Computed values

crystal, space group, functional, remark, mean atomic volume [Å³/atom], observed
In3P2Sb, P3m1, DFT-PBE, -, 29.6, -
BST 50/50, Cm, rigid-ion Morse (force field), doubtful, 12.4, -
1T-HfSe2, P-3m1, PBE+D3(BJ), -, 24.3, -
GeSiN2O, P21, DFT-PBEsol, -, 12.9, -
GeLuScTiO6, R3, optB88-vdW, -, 12.7, -
hexagonal diamond (carbon), -, DFT-PBEsol, -, 5.6, volume = 5.66 Å³/atom (diffraction)
rocksalt tin monophosphide, Fm-3m, SevenNet-0 (machine-learned potential), -, 21.8, -
Hg3AsSe3SI, P63mc, PET-OMat-S+D3(BJ) (machine-learned potential), -, 27.7, -
double perovskite InAgCs2F6, -, DFT-r2SCAN, -, 18.6, -
β-lead monoxide, Pbcm, DFT (LDA), -, 18.2, volume = 19.30 Å³/atom (diffraction)
GaBP2, P-4m2, DFT-PBEsol, -, 15.5, -
CuSr2O4, I4/mmm, DFT (LDA), -, 12.3, -
HfTa2MoW2C6, Pm, PET-OMat-S (machine-learned potential), -, 11.0, -
Sn3PtSe2S6, R-3m, PET-OMat-S (machine-learned potential), -, 24.6, -
rock-salt ScN, Fm-3m, rev-vdW-DF2, -, 11.4, volume = 10.94 Å³/atom (diffraction)
Ba2SO5, C2/m, DFT-PBE, -, 18.7, -